DFT-LDA gives Zn7S6Se (space group Imm2) an electron effective mass of 0.16 electron masses.
SevenNet-0 (machine-learned potential) gives LaYO3 (space group R-3c) (under an applied pressure of 3 GPa) a volume of 15.4 Å³ per atom.
GGA-PBE predicts that Ta3NbCo8 (space group R3m) (spins alternating (11-20) planes) has a magnetic moment of 0.00 μB per atom.
PW91 predicts that ZnSiN2 (space group P-6m2) has a density of states within about 0.2 eV of the Fermi level of 0.280 states/eV per atom and a mean Fermi velocity of 4.849 10⁵ m/s.
r²SCAN predicts that LaHfNO2 (space group Imma) (remark: doubtful) has an electron effective mass of 0.70 electron masses.
Experiment gives unstrained MnFe2Si (Fm-3m) a saturation moment per atom of 0.65 μB (magnetization). GGA-PBEsol gives MnFe2Si (space group Fm-3m) (+2.4% uniaxial strain along [111]) a magnetic moment of 0.75 μB per atom.
GGA-PBEsol predicts that KCd4P3 (space group R-3m) (biaxially strained by +1.5% in the (0001) plane) has a lowest optical phonon at the zone centre (negative if imaginary) of 39.74 cm⁻¹.
GGA-PBEsol gives Hf2MoN3 (space group P-3m1) (remark: doubtful: it includes the strain energy of another functional's geometry) a formation energy of -1.42 eV per atom.